Computed values

Q: What does r2SCAN give for Mg2ZnCdTe4 [I-4]?
A: The ρ is 4.665 g cm⁻³, the ⟨dNN⟩ is 2.719 angstrom, the unit-cell parameter a is 6.402 angstrom, the cell parameter along the c axis is 12.80 angstrom and the avg. NN distance at the Te site (4 neighbors) is 2.773 angstrom.

Q: What does r2SCAN give for NaCd2AlS4 [I-42m, no. 121]?
A: The ρ is 3.485 g cm⁻³, the ⟨dNN⟩ is 2.387 angstrom, the unit-cell parameter a is 6.075 angstrom, the cell parameter along the c axis is 10.41 angstrom and the avg. NN distance at the Na site (4 neighbors) is 2.720 angstrom.

Task: estimate the r2SCAN result for BaSnTeO6 [P-6c2, no. 188].
Answer: ρ 5.569 g cm⁻³, ⟨dNN⟩ 2.040 angstrom, unit-cell parameter a 5.349 angstrom, cell parameter along the c axis 11.54 angstrom and avg. NN distance at the Sn site (6 neighbors) 2.070 angstrom

Experimentally, Sr3SnO (Pm-3m) has a density of 4.78 g/cm³ (perovskite type) and a = 5.137 Å (300 K, synchrotron powder XRD).
Q: What does r2SCAN give for antiperovskite Sr3SnO?
A: The ρ is 4.844 g cm⁻³, the ⟨dNN⟩ is 2.786 angstrom, the unit-cell parameter a is 5.146 angstrom and the avg. NN distance at the Sr site (2 neighbors) is 2.573 angstrom.

Task: estimate the r2SCAN+rVV10 result for Zr3Se3S2Te [P1, no. 1].
Answer: ρ 4.976 g cm⁻³, ⟨dNN⟩ 2.640 angstrom, unit-cell parameter a 6.549 angstrom, lattice parameter b 6.550 angstrom, cell parameter along the c axis 7.303 angstrom and avg. NN distance at the Zr site (6 neighbors) 2.686 angstrom

Q: What does r2SCAN give for ZnCdSi2Ge2O10 [C2, no. 5]?
A: The ρ is 5.242 g cm⁻³, the ⟨dNN⟩ is 1.795 angstrom, the unit-cell parameter a is 6.755 angstrom, the lattice parameter b is 8.268 angstrom, the cell parameter along the c axis is 6.827 angstrom and the conventional-cell β is 116.4 °.

Q: What does r2SCAN give for Rb3KPo2 [P-4m2, no. 115]?
A: The ρ is 3.662 g cm⁻³, the ⟨dNN⟩ is 3.736 angstrom, the unit-cell parameter a is 6.116 angstrom, the cell parameter along the c axis is 8.648 angstrom, the mean K–neighbor distance (4 nearest neighbors) is 3.717 angstrom and the mean Rb–neighbor distance (4 nearest neighbors) is 3.755 angstrom.

Q: What does r2SCAN give for PbHgTeSe [Cm, no. 8]?
A: The ρ is 7.064 g cm⁻³, the ⟨dNN⟩ is 2.799 angstrom, the unit-cell parameter a is 13.85 angstrom, the lattice parameter b is 4.633 angstrom, the cell parameter along the c axis is 9.220 angstrom and the conventional-cell β is 102.4 °.

Task: estimate the r2SCAN result for Ga2BAlN3P [Pm, no. 6].
Answer: ρ 4.537 g cm⁻³, ⟨dNN⟩ 1.807 angstrom, unit-cell parameter a 5.195 angstrom, lattice parameter b 3.187 angstrom, cell parameter along the c axis 5.533 angstrom and conventional-cell β 91.11 °

Task: estimate the r2SCAN result for BaCd2 [Fd-3m, no. 227].
Answer: ρ 6.576 g cm⁻³, ⟨dNN⟩ 3.369 angstrom, unit-cell parameter a 9.011 angstrom and avg. NN distance at the Cd site (6 neighbors) 3.186 angstrom

Task: estimate the r2SCAN result for Zr3Cu3SiGe2 [P-62m, no. 189].
Answer: ρ 7.369 g cm⁻³, ⟨dNN⟩ 2.573 angstrom, unit-cell parameter a 6.526 angstrom, cell parameter along the c axis 3.896 angstrom and avg. NN distance at the Zr site (15 neighbors) 3.040 angstrom

Task: estimate the r2SCAN result for Ca3AsF3 [P21/m, no. 11].
Answer: ρ 2.797 g cm⁻³, ⟨dNN⟩ 2.311 angstrom, unit-cell parameter a 7.443 angstrom, lattice parameter b 4.219 angstrom, cell parameter along the c axis 9.773 angstrom and conventional-cell β 102.6 °

Q: What does r2SCAN give for Ca2AgZn3 [R-3m, no. 166]?
A: The ρ is 5.284 g cm⁻³, the ⟨dNN⟩ is 2.917 angstrom, the unit-cell parameter a is 5.496 angstrom, the cell parameter along the c axis is 13.85 angstrom and the avg. NN distance at the Ag site (6 neighbors) is 2.800 angstrom.

Q: What does r2SCAN give for AlY2Sc [P4/mmm, no. 123]?
A: The ρ is 3.902 g cm⁻³, the ⟨dNN⟩ is 3.220 angstrom, the unit-cell parameter a is 3.482 angstrom, the cell parameter along the c axis is 8.765 angstrom and the avg. NN distance at the Al site (12 neighbors) is 3.254 angstrom.

Q: What does r2SCAN give for Nb2WAu2 [I4/mmm, no. 139]?
A: The ρ is 14.77 g cm⁻³, the ⟨dNN⟩ is 2.814 angstrom, the unit-cell parameter a is 3.345 angstrom, the cell parameter along the c axis is 15.35 angstrom and the avg. NN distance at the W site (14 neighbors) is 2.997 angstrom.

Q: What does r2SCAN give for VMoPt4 [Pmmm, no. 47]?
A: The ρ is 17.38 g cm⁻³, the ⟨dNN⟩ is 2.711 angstrom, the unit-cell parameter a is 2.736 angstrom, the lattice parameter b is 3.898 angstrom, the cell parameter along the c axis is 8.307 angstrom and the avg. NN distance at the V site (12 neighbors) is 2.740 angstrom.

Task: estimate the rVV10 result for HfSTe [P63mc, no. 186].
Answer: ρ 6.893 g cm⁻³, ⟨dNN⟩ 2.685 angstrom, unit-cell parameter a 3.827 angstrom, cell parameter along the c axis 12.85 angstrom and avg. NN distance at the Hf site (6 neighbors) 2.745 angstrom

Q: What does rVV10 give for V2MoS5Te [P3m1, no. 156]?
A: The ρ is 4.644 g cm⁻³, the ⟨dNN⟩ is 2.438 angstrom, the unit-cell parameter a is 3.279 angstrom, the cell parameter along the c axis is 18.65 angstrom and the avg. NN distance at the V site (6 neighbors) is 2.466 angstrom.

Q: What does r2SCAN give for TiNbMn4 [F-43m, no. 216] (remark: doubtful)?
A: The ρ is 7.435 g cm⁻³, the ⟨dNN⟩ is 2.559 angstrom, the unit-cell parameter a is 6.855 angstrom and the avg. NN distance at the Mn site (6 neighbors) is 2.423 angstrom.

Task: estimate the r2SCAN result for LaAuAl [Imm2].
Answer: ρ 8.485 g cm⁻³, ⟨dNN⟩ 2.855 angstrom, unit-cell parameter a 4.648 angstrom, lattice parameter b 7.716 angstrom, cell parameter along the c axis 7.920 angstrom and avg. NN distance at the Au site (4 neighbors) 2.825 angstrom

Q: What does r2SCAN give for Ta2Nb3Mn [R-3m, no. 166]?
A: The ρ is 11.18 g cm⁻³, the ⟨dNN⟩ is 2.695 angstrom, the unit-cell parameter a is 5.442 angstrom, the cell parameter along the c axis is 12.09 angstrom and the avg. NN distance at the Nb site (6 neighbors) is 2.665 angstrom.

Q: What does PBEsol give for Sr2MgCdAl8 [Immm, no. 71]?
A: The ρ is 3.337 g cm⁻³, the ⟨dNN⟩ is 2.851 angstrom, the unit-cell parameter a is 4.662 angstrom, the lattice parameter b is 8.004 angstrom, the cell parameter along the c axis is 14.08 angstrom and the mean Mg–neighbor distance (12 nearest neighbors) is 3.043 angstrom.

Q: What does r2SCAN give for NbV3Au4Al4 [C2/m, no. 12] (remark: not the ground state)?
A: The ρ is 9.832 g cm⁻³, the ⟨dNN⟩ is 2.629 angstrom, the unit-cell parameter a is 13.67 angstrom, the lattice parameter b is 4.427 angstrom, the cell parameter along the c axis is 7.692 angstrom and the conventional-cell β is 124.0 °.

Task: estimate the r2SCAN result for Zr2AlN [R3m].
Answer: ρ 5.646 g cm⁻³, ⟨dNN⟩ 2.443 angstrom, unit-cell parameter a 3.231 angstrom, cell parameter along the c axis 21.80 angstrom and avg. NN distance at the Al site (13 neighbors) 3.158 angstrom